First-principles data

Formula, Symmetry, System, Theory, Volume [Å³/atom], lab value
CaCl2-type CaBr2, Pnnm, -, r2SCAN+rVV10, 32.1, volume 32.74 Å³/atom (diffraction)
Gd2Zn, I4/mmm, -, r2SCAN, 26.6, -
lead indium telluride (PbIn4Te7), Pmn21, -, r2SCAN, 39.4, -
cerium molybdenum fluoride (CeMoF6), Fm-3m, -, r2SCAN+U, 20.8, -
thulium cobalt germanide (TmCoGe2), Cmcm, -, r2SCAN, 17.0, -
NdCuSb2, P4/nmm, -, r2SCAN, 24.1, volume 23.15 Å³/atom (diffraction)
calcite-type FeBO3, R-3c, -, r2SCANh, 8.9, volume 8.95 Å³/atom (diffraction)
Heusler Pd2TiIn, -, -, r2SCAN+rVV10, 16.2, -
scandium zirconium oxide (Sc2Zr5O13), R3, -, PBEsol, 11.3, -
strontium aluminum tin oxide (Sr4AlSn5O16), Cm, -, r2SCAN, 14.9, -
2H-MoSeS, -, -, optB86b-vdW, 19.1, -
yttrium gold silicide (YAu2Si2), I4/mmm, -, r2SCAN, 18.4, -
Ba-In-Bi compound Ba5In2Bi6, Pbam, -, r2SCAN+rVV10, 39.8, -
magnesium tin fluoride (MgSnF6), R-3, -, r2SCAN, 13.4, -
Cd3TeS2, Cc, -, r2SCAN+rVV10, 27.9, -
sodium zinc oxide (Na2Zn2O3), P43212, -, r2SCAN, 12.7, Na2Zn2O3 (P21/c): volume 12.91 Å³/atom (diffraction)
NaY4Se5, Immm, -, r2SCAN, 24.1, -
cadmium zinc telluride (Cd2ZnTe3), Imm2, -, r2SCAN, 32.9, -
Rb4CuSi2O7, P-1, -, r2SCAN, 18.5, -
HgMnTeO6, P312, -, HSE06, 12.3, -
AgVTeO6, P-31c, -, r2SCAN, 12.6, -
Mg7Hg8GeSi16As32, I-4, -, r2SCANh, 23.6, -
palladium copper phosphide (Pd48CuP15), Cm, spin polarisation off, r2SCAN, 14.7, -
Pr-Ni-In compound Pr11Ni4In9, Cmmm, -, r2SCAN+rVV10, 25.9, -